GGA-PBE run on CoIrAgCu in #156, on the lattice of RuIrAgCu finished: direction-averaged ρλ = 8.408 10⁻¹⁶ Ω m², ab-plane ρ × λ = 7.016 10⁻¹⁶ Ω m², (ρλ)_c = 13.94 10⁻¹⁶ Ω m²
PBE0@PBE run on HfSSe in #156, +1.5% uniaxial strain along [0001] finished: calculated lowest direct bandgap = 3.197 eV
mBJ run on R-phase BFO, +1.2% biaxial strain in the (0001) plane finished: electron effective mass = 4.16 m0
MACE-MPA-0 (machine-learned potential) run on IrAgCuAl₉ in #99, +2.25% biaxial strain in the (001) plane finished: V/N = 15.5 Å3/atom
GGA-PBE run on HfTi2C3 in C2/m, -2% uniaxial strain along [100] (remark: doubtful: the k-mesh, or the interpolation on it, may be too coarse) finished: average DOS within approximately ±0.4 eV of the Fermi level = 0.160 states/eV per atom
WC run on Ge₅SiN₈ in #166, +3% biaxial strain in the (0001) plane (remark: doubtful: it includes the strain energy of another functional's geometry) finished: E_strained − E_unstrained = 29.54 meV atom⁻¹
r²SCAN run on CsCl-type caesium bromide in #221 finished: cell length a = 4.325 Å, calculated density = 4.367 g/cc, mean nearest-neighbour distance = 3.746 Å, shortest Br–neighbor distance in the first coordination shell = 3.746 Å, longest Br bond length in the first coordination shell = 3.746 Å [measured: a = 4.29 Å (CsCl type), density 4400 kg/m³, or 4.4 g/cm³ (cubic, 298 K)]
LDA run on Y₃Sc₂InN₆ in #8, -0.75% biaxial strain in the (010) plane finished: calculated VBM–CBM gap = 0.50 eV
r²SCAN run on HfGeSi in #3, at 8 GPa (remark: doubtful) finished: average DOS within approximately ±0.4 eV of the Fermi level = 0.280 states/eV per atom
GGA-PBEsol run on BaAl2SnO6 in R32, at 5 GPa finished: cell length a = 5.307 Å, c-axis lattice parameter = 13.21 Å, calculated density = 6.276 g/cc, mean nearest-neighbour distance = 1.985 Å, shortest O–neighbor distance in the first coordination shell = 1.843 Å, longest O bond length in the first coordination shell = 2.056 Å
GGA-PBEsol run on TaWGe₂ in #166 finished: calculated VBM–CBM gap = 0.00 eV
r²SCAN run on B33 ZrNi finished: cell length a = 3.266 Å, length of lattice vector b = 10.01 Å, c-axis lattice parameter = 4.045 Å, calculated density = 7.528 g/cc, mean nearest-neighbour distance = 2.638 Å [measured: a = 3.268, b = 9.937, c = 4.101 Å (diffraction, on the paper's own axes)]
GGA-PBE run on cubic perovskite caesium cadmium fluoride in #221, +2.4% shear strain between [001] and [110] finished: E_strained − E_unstrained = 0.692 meV atom⁻¹, shearing stress = 0.488 GPa
GGA-PBEsol run on ZrVWC₂ in #160, +2.4% biaxial strain in the (0001) plane, other dimensions held finished: mean nearest-neighbour distance = 2.148 Å, shortest Zr–neighbor distance in the first coordination shell = 2.241 Å, longest Zr bond length in the first coordination shell = 2.241 Å
optB88-vdW run on purple plague (AuAl₂) in #225, -1% uniaxial strain along [111] (remark: without LO-TO splitting) finished: top zone-centre optical mode = 251 1/cm
r²SCAN run on titanium(II) chloride (TiCl₂) in #164, at 1.5 GPa finished: average DOS within approximately ±0.2 eV of the Fermi level = 0.625 states/eV per atom
GGA-PBE run on Ba2SrCaTi4O12 in I4/mmm (remark: doubtful: it includes the strain energy of another functional's geometry) finished: enthalpy of formation = -3.06 eV per atom
r²SCAN run on Sr3Rh2S7 in I4/mmm (remark: doubtful: it includes the strain energy of another functional's geometry) finished: enthalpy of formation = -1.24 eV per atom
GGA-PBEsol run on FeB-type hafnium monosilicide in #62 finished: average DOS within approximately ±0.2 eV of the Fermi level = 0.199 states/eV per atom
WC run on SbVC₂, 2D form, +2.4% biaxial strain in its plane finished: calculated VBM–CBM gap = 0.52 eV
GGA-PBE run on PtNi₃ in #12, spins ferromagnetic finished: V/N = 12.3 Å3/atom
PW91 run on Zr₂SiN₄ in #6 (remark: doubtful: it includes the strain energy of another functional's geometry) finished: enthalpy of formation = -1.15 eV per atom
revPBE run on hexagonal-diamond germanium in #194 finished: V/N = 25.2 Å3/atom [measured: Ge (Fd-3m): volume 22.64 Å³/atom (298 K, diffraction)]
LDA run on GeSi7 in Pmm2, at 1 GPa (remark: without LO-TO splitting) finished: top zone-centre optical mode = 518 1/cm